Calculated properties

trigonal Zr$_{6}$C [P$\bar{3}$1m, trigonal] was studied in MACE-MPA-0 (machine-learned potential), where its volume equals 20.8 Å^3/atom.
rhombohedral Rb$_{3}$NbSeTe$_{3}$ [R3m, rhombohedral] was studied in r²SCAN, where its volume equals 42.2 Å^3/atom.
cubic Ag$_{3}$PSe$_{4}$ [P$\bar{4}$3m, cubic] was studied in GGA-PBEsol, where its volume equals 24.3 Å^3/atom.
Within PET-OMAD-S (machine-learned potential), La2Pt2CuAuZn4 [P-4m2] (+0.75% uniaxial strain along [110]) is found to have a volume of 18.9 Å^3/atom.
Within r²SCAN, rhombohedral IrCoNi$_{2}$Si$_{8}$ [R$\bar{3}$m, rhombohedral] (at 6 gigapascals) is found to have a volume of 13.0 Å^3/atom.
rhombohedral MnCr$_{2}$SiSe$_{6}$ [R3, rhombohedral] was studied in r²SCAN, where its volume equals 20.5 Å^3/atom.
Within GGA-PBEsol, ZrAuIn [P42/mmc] is found to have a volume of 22.8 Å^3/atom.
Zr6AuZn [Pm-3] was studied in GGA-PBEsol, where its volume equals 20.0 Å^3/atom.
Within PET-MAD-S 1.6 (machine-learned potential), HfZrSi2 [P4/mmm] is found to have a volume of 19.1 Å^3/atom.
Within r2SCAN+rVV10, cubic Ti$_{3}$Mo$_{5}$ [Im$\bar{3}$m, cubic] is found to have a volume of 15.5 Å^3/atom.
Within DFT-LDA, orthorhombic Pt$_{3}$Al [Cmmm, orthorhombic] is found to have a volume of 14.4 Å^3/atom.
trigonal La$_{3}$TiAl$_{2}$O$_{9}$ [P$\bar{3}$m1, trigonal] (at 6 gigapascals) was studied in GGA-PBEsol, where its volume equals 10.9 Å^3/atom.
Within GGA-PBEsol, rhombohedral Ni$_{2}$CrAl$_{3}$O$_{8}$ [R$\bar{3}$m, rhombohedral] is found to have a volume of 9.5 Å^3/atom.
orthorhombic TaNb$_{11}$ [Immm, orthorhombic] (under biaxial strain of -1% in the (010) plane) was studied in MACE-MPA-0 (machine-learned potential), where its volume equals 18.1 Å^3/atom.
RuO4 [C2/c] (+1% biaxial strain in the (001) plane) was studied in r2SCAN+D3(BJ), where its volume equals 14.8 Å^3/atom.
Within HSE, ε-Ag$_{3}$Sn [Pmmn, orthorhombic] (under biaxial strain of -1% in the (100) plane) is found to have a volume of 18.9 Å^3/atom. As measured, unstrained Ag3Sn (Pmmn) has a volume of 18.49 Å³/atom (diffraction).
Fe3Co [Cmmm] was studied in PET-OMat-S (machine-learned potential), where its volume equals 11.5 Å^3/atom.
Within PET-OMat-S (machine-learned potential), monoclinic Ti$_{3}$Te$_{4}$ [C2/m, monoclinic] is found to have a volume of 24.4 Å^3/atom.
C4Br4S3 [P-1] (+0.75% biaxial strain in the (010) plane) was studied in r2SCAN+D3(BJ)-ATM, where its volume equals 23.3 Å^3/atom.
tetragonal BaPbTa$_{2}$O$_{6}$ [P4/mmm, tetragonal] was studied in MACE-MPA-0 (machine-learned potential), where its volume equals 14.0 Å^3/atom.
Within BEEF-vdW, tetragonal FeIr$_{2}$Al$_{4}$ [I4/mmm, tetragonal] is found to have a volume of 14.7 Å^3/atom.
Within r²SCAN, trigonal BaBi$_{2}$O$_{6}$ [P$\bar{3}$1m, trigonal] is found to have a volume of 17.5 Å^3/atom.
Within PBEsol+D3(BJ), rhombohedral In$_{2}$Al$_{3}$AsSb$_{4}$ [R3m, rhombohedral] is found to have a volume of 29.1 Å^3/atom.
monoclinic AgCu$_{3}$ [C2/m, monoclinic] (under biaxial strain of -1.2% in the (001) plane) was studied in DFT-LDA, where its volume equals 12.2 Å^3/atom.
SrSc2S4 [I422] was studied in GGA-PBEsol, where its volume equals 25.0 Å^3/atom. Measurements on SrSc2S4 (Pnma) find a volume of 21.44 Å³/atom (diffraction).
tetragonal Pt$_{2}$Ag [I4/mmm, tetragonal] was studied in vdW-DF-cx, where its volume equals 15.7 Å^3/atom.
Within HSE, tetragonal CuGa$_{2}$Te$_{4}$ [I$\bar{4}$2m, tetragonal] (I$\bar{4}$2m starting geometry) is found to have a volume of 29.4 Å^3/atom.
tetragonal Lu$_{4}$SnSiS$_{2}$ [I$\bar{4}$m2, tetragonal] was studied in r²SCAN, where its volume equals 22.8 Å^3/atom.
orthorhombic NiAuSn$_{8}$ [C222, orthorhombic] was studied in r²SCAN, where its volume equals 24.1 Å^3/atom.
Within r2SCAN+D3(BJ), trigonal TiSTe [P3m1, trigonal] (under biaxial strain of +1.2% in the (0001) plane) is found to have a volume of 23.8 Å^3/atom.
orthorhombic CoNi$_{4}$Cu$_{3}$ [Cmmm, orthorhombic] was studied in HISS (remark: doubtful), where its volume equals 12.2 Å^3/atom.
Within r2SCAN-L, tetragonal RuSn$_{2}$ [I4/mcm, tetragonal] is found to have a volume of 19.9 Å^3/atom. Experimentally, it has a volume of 19.37 Å³/atom (diffraction).